According to vdW-DF-cx, CaPb₂Cl₆ (space group P-62m, hexagonal) has a volume per atom of 23.6 Å³/atom.
At the r²SCAN level, zirconium ruthenium phosphide (ZrRuP) (space group Pnma, orthorhombic) shows an α_sol (flat surface) of 48 %, a LSPR quality factor −ε′/ε″ (λ = 633 nm) of 0.00, a reflectance (633 nm) of 56 %, a visible light transmittance of a film 10 nm thick of 21 % and a polarization contrast in reflectance at 633 nm of 8 points.
According to r²SCAN, Hf₂ZnH₂ (space group I4/mmm, tetragonal) has a magnetization M of 0.00 Bohr magnetons per atom.
According to r²SCANh, cubic perovskite BaNbO₃ has a calculated electronic band gap of 0.00 eV.
At the r²SCAN+D4 level, zinc uranate (ZnUO₄) (space group R-3m, rhombohedral) shows a volume per atom of 11.6 Å³/atom.
According to HSE06 with spin-orbit coupling, HgSbF₃ (space group R3m, rhombohedral) has a proportion of conduction band edge spin polarization along one axis, HSE06 hybrid functional of 100 %, a HSE06 spin splitting at the conduction band minimum of 54 meV, a bandgap calculated using HSE06 with SOC of 3.39 eV, a HSE06 spin splitting at the valence band maximum of 0.000 meV, a HSE06 conduction-band-edge Rashba constant of 0.62 eV Å and a Rashba spin-orbit coupling parameter at the top of the valence band in HSE06 of 0.01 eV Å.
According to r²SCAN, from the Fermi surface, La₃VC₃ (space group Cmcm, orthorhombic) has a mean plasma frequency of 1.52 eV.
According to PBE, KCuZrS₃ (space group Cmcm, orthorhombic) has a minimum directional electron effective mass of 0.317 m₀, a largest principal value of the conduction-band effective mass tensor of 7.805 m₀, an electron DOS mass of 2.242 m₀, an interband spacing to the next-higher band at the electron band edge of 0.12 eV, a minimum eigenvalue of the hole effective-mass tensor of 0.296 m₀ and a maximum eigenvalue of the hole effective-mass tensor of 23.59 m₀.
At the r²SCAN's bands fitted to HSE06's (with spin-orbit coupling) level, cubic double perovskite Ba₂CaMoO₆ (temperature: 600, bands: hse06, doping: 21) shows a band gap E_g used in the calculation (HSE06 including spin–orbit interaction, overlap counted as negative) of 3.45 eV.
At the r²SCAN+rVV10 level, palladium(II) bromide (PdBr₂) (space group Pnnm, orthorhombic) shows a volume per atom of 26.4 Å³/atom. Measurements on PdBr2 (C2/c) find a volume of 27.39 Å³/atom (diffraction).
According to PBEsol with the coupling to phonons, CuBe2 (space group Fd-3m) has an electronic specific heat coefficient γ of 1.20 mJ/(mol K²).
At the r²SCAN+rVV10 level, A15 Ta₃Ge (space group Pm-3n, cubic) shows a volume per atom of 16.9 Å³/atom.
At the r²SCAN level, calcium hexafluorosilicate (CaSiF₆) (space group R-3, rhombohedral) shows a volume per atom of 13.6 Å³/atom.
According to HSE06, aluminum oxyhydroxide (AlO(OH)) (space group Cmc2₁, orthorhombic) has a calculated electronic band gap of 7.35 eV.
At the PET-OMAD, anharmonic (SCPH) (on a structure that the potential relaxed and DFT didn't) level, NaAg₂BiCl₆ (space group R-3, rhombohedral) (temperature: 300) shows a lowest static mode wavenumber in the superlattice at 300 K from SCPH using a machine-learned force field of 13 1/cm, a SCPH static frequency of the lowest cell-doubling phonon at 300 K with an MLIP of 13 1/cm, an anharmonicity metric σ_A (MLFF-based SCPH, T = 300 K) of 0.48, a vibrational contribution to the free energy at 300 K by SCPH with a machine-learned force field (MLFF) of -60.7 meV atom⁻¹ and a dynamical stabilization temperature (SCPH, machine-learned potential) of 0.0 K.
According to Boltzmann equation in PET-MAD, on a structure that the potential relaxed and DFT didn't, NaLaSe₂ (space group R-3m, rhombohedral) (temperature: 300) has a Tr(κ_L)/3 at 300 K (BTE, ML interatomic potential) of 2.80 W/mK, a largest eigenvalue of the κ_l tensor at 300 K (MLIP + BTE) of 3.59 W/mK, a κ_L along the lowest-κ direction at 300 K (MLIP, BTE) of 1.23 W/mK, a max-to-min anisotropy ratio of the phonon thermal conductivity at 300 K from BTE calculations with a machine-learned force field of 2.92, an isotopically pure mean κ_L at 300 K (MLIP, BTE) of 2.84 W/mK and a mean relative phonon linewidth at 300 K (BTE, machine-learning potential) of 2.2 %.
At the r²SCAN+rVV10 level, KGeAs (space group P6₃mc, hexagonal) shows a maximum eigenvalue of the hole effective-mass tensor of 1.52 m₀, an energy separation between the highest and second-highest valence bands at the VBM k-point of 0.97 eV, a minimum interband spacing to the next-higher band over near-edge electron states of 0.47 eV, a minimum splitting between the top two valence bands near the VBM of 0.80 eV, a heavier-carrier mean m* of 0.37 m₀ and a contrast between the preferred directions of electrons and holes of 16.5.
At the r²SCAN level, Mg₂HgIn (space group I4/mmm, tetragonal) shows an E_f of -0.16 eV per atom.
At the linear response in PBEsol level, molybdenum phosphide (MoP) (space group I4₁md, tetragonal) shows an EPC constant λ of 0.53.
At the r²SCAN level, magnesium orthostannate (Mg₂SnO₄) (space group Pbam, orthorhombic) shows an electron DOS mass of 0.333 m₀, a minimum directional electron effective mass of 0.313 m₀, a largest principal value of the conduction-band effective mass tensor of 0.393 m₀, an interband spacing to the next-higher band at the electron band edge of 2.16 eV, a density of states effective mass of holes m_dh of 2.473 m₀ and a minimum eigenvalue of the hole effective-mass tensor of 1.103 m₀.
At the r²SCAN level, ScSBr (space group Cmcm, orthorhombic) shows an E_f of -2.10 eV per atom.
At the r²SCAN level, Ba2FeIO6 (space group Cm) shows a magnetization M of 0.00 Bohr magnetons per atom.
According to r²SCAN, of the electrons alone, at long wavelengths, RbGeBrCl₂ (space group Pna2₁, orthorhombic) has a refractive index n of 1.773 and a double refraction of 0.147.
According to r²SCAN, Ba₂Ag₂Te₃ (space group R-3m, rhombohedral) has an ε_∞ (r2SCAN) of 7.12.
At the PBE level, TiTaC (space group Cmmm) shows an E_f of -0.61 eV per atom.
At the r²SCAN level, LiMoIr₆ (space group P4/mmm, tetragonal) shows an E_f of -0.24 eV per atom.
At the r²SCAN+rVV10 level, potassium dichloroiodate (KICl₂) (space group P4/mmm, tetragonal) shows a volume per atom of 34.4 Å³/atom. As measured, KICl2 (P21/c) has a volume of 33.47 Å³/atom (diffraction).
According to r²SCAN+D4, silver bismuth tetraiodide (AgBiI₄) (space group P2/m, monoclinic) has a magnetization M of 0.00 Bohr magnetons per atom.
At the r²SCAN+rVV10 level, thallium hexafluorosilicate (Tl₂SiF₆) (space group Fm-3m, cubic) shows a volume per atom of 16.1 Å³/atom.
According to r²SCAN+rVV10, AgTeI (space group P4₁, tetragonal) has a crystallographic density D_x of 5.96 g/cc, an E_compound − E_competing phases of 33 meV atom⁻¹ and a cohesive energy (E_coh) of 2.53 eV per atom.
At the r²SCAN+rVV10 level, KCaH₃ (space group Pnma, orthorhombic) shows a calculated electronic band gap of 3.78 eV.
According to r²SCAN, CaMgCd4 (space group P6/mmm) has a volume per atom of 23.8 Å³/atom.